First-principles data

When Zr2CdZn6 (P6/mmm, #191) is calculated with PET-OMAD-S (machine-learned potential), the volume is 16.4 Å³ per atom. We ran GGA-PBEsol on Ta5Ru (C2/m) and found that its density of states within about 0.2 eV of the Fermi level is 0.669 states/eV per atom, its shear modulus (Hill average) is 92.15 GPa, its Young's modulus (Hill average) is 244.0 GPa, its Poisson's ratio (Hill average) is 0.324, its longitudinal speed of sound in a polycrystal is 4.624 km/s and its transverse speed of sound in a polycrystal is 2.358 km/s. When HfWMo2Se8 (C2, #5) is calculated with v2-sregTM, the theoretical band gap is 0.00 eV. When Ta4WC2N3 (P3m1, #156) is calculated with DFT-LDA, the theoretical band gap is 0.00 eV. When TlGa3O4Cl4 (Fmm2) is calculated with SCAN+rVV10 (remark: doubtful: the cell and its end members may not have kept one structure), the energy of mixing from TlOCl and GaOCl in the Pmmn structure is 35.28 meV/atom. In experiments on CdHgC4N4S4 (I-4), the refractive index is 2.003 (at 530 nm, in the basal plane, 300 K). We ran GGA-PBEsol on CdHgC4N4S4 (I-4, #82) and found that its mean electronic relative permittivity is 3.431, its long-wavelength refractive index (mean over directions) is 1.852 and its birefringence (extraordinary less ordinary index) is -0.175. In experiments on MgGeO3 (Pbca), the optical gap is 5.68 eV (polycrystal, 295 K, diffuse reflectance). When magnesium metagermanate (R32, #155) is calculated with TASK, the theoretical smallest direct gap is 4.941 eV. We ran PET-OMat-S (machine-learned potential) on ordered In0.8Al0.2As (I-4, #82) and found that its lowest optical phonon at the zone centre (negative if imaginary) is 61.61 cm⁻¹, its mean lattice thermal conductivity at 300 K is 12.22 W/(m K), its lattice thermal conductivity across the c axis at 300 K is 12.58 W/(m K), its lattice thermal conductivity along the c axis at 300 K is 11.52 W/(m K) and its mean lattice thermal conductivity at 300 K with a single isotope of each element is 12.23 W/(m K). When CuInAl3GaO8 (R3m, #160) (ε_biax = -0.5% in the (0001) plane) is calculated with GGA-PBEsol (remark: without LO-TO splitting), the highest zone-center phonon is 757 cm⁻¹. We ran BEEF-vdW on HfZr2N3 (P-6m2) and found that its volume is 12.0 Å³ per atom. When W3Al2Si4 (C2) is calculated with r²SCAN, the density of states within about 0.2 eV of the Fermi level is 0.380 states/eV per atom. We ran LAK on MgTiAgIn (P4mm, #99) and found that its density of states within about 0.2 eV of the Fermi level is 0.633 states/eV per atom and its mean Fermi velocity is 4.041 10⁵ m/s. We ran DFT-LDA on LiAgTe (P-6m2, #187) and found that its density of states within about 0.2 eV of the Fermi level is 0.081 states/eV per atom, its elastic constant C11 is 70.33 GPa, its elastic constant C12 is 114.1 GPa, its elastic constant C13 is 3.78 GPa, its elastic constant C33 is 42.13 GPa and its elastic constant C44 is -8.13 GPa. When Bi3ScS3Te3 (Pm, #6) is calculated with HSE06+D3(BJ), the theoretical smallest direct gap is 1.468 eV and the hole mass (harmonic mean over directions) is 0.195 m_e. When W3VN4 (P3m1, #156) is calculated with HSE, the theoretical band gap is 0.00 eV. When Al2In2SnO8 (C2/m, #12) is calculated with SevenNet-l3i5 (machine-learned potential), the transverse speed of sound in a polycrystal is 3.331 km/s and the elastic Debye temperature is 469.5 K. We ran vdW-DF2 on Pt2IrZn (Cmmm, #65) and found that its volume is 16.4 Å³ per atom. We ran optB88-vdW on Ba3AlO4F (I4/mcm, #140) (remark: doubtful: it includes the strain energy of another functional's geometry) and found that its formation energy is -3.36 eV per atom. When GePTe3 (R-3, #148) is calculated with rVV10 (remark: without LO-TO splitting), the highest zone-center phonon is 266 cm⁻¹. We ran r²SCAN on AgMg2AlSe4 (I-42m, #121) and found that its electron effective mass is 0.19 electron masses. When strontium carbonate (R3m, #160) (uniaxially strained by +2% along [1-100]) is calculated with HSE, the theoretical band gap is 6.27 eV. We ran PET-OMAD-S (machine-learned potential) on Pt2AlGe (Pmc2_1, #26) and found that its volume is 15.8 Å³ per atom. We ran AM05 on CaSc3 (P-6m2) and found that its lowest optical phonon at the zone centre (negative if imaginary) is 51.70 cm⁻¹. We ran HSE12 on MgBeSi2P4 (I-4, #82) and found that its volume is 18.5 Å³ per atom.